Benchmark for Na3Ca3AlP4 (P63mc)

### Lattice constant a
| source | value | notes |
|---|---|---|
| r²SCAN | 9.158 Å | calculated |
| experiment | 9.165 Å | 200 K, diffraction |

### Volume
| source | value | notes |
|---|---|---|
| r²SCAN | 23.19 Å³/atom | calculated |
| experiment | 23.24 Å³/atom | 200 K, diffraction |

### Lattice constant c
| source | value | notes |
|---|---|---|
| r²SCAN | 7.023 Å | calculated |
| experiment | 7.027 Å | 200 K, diffraction |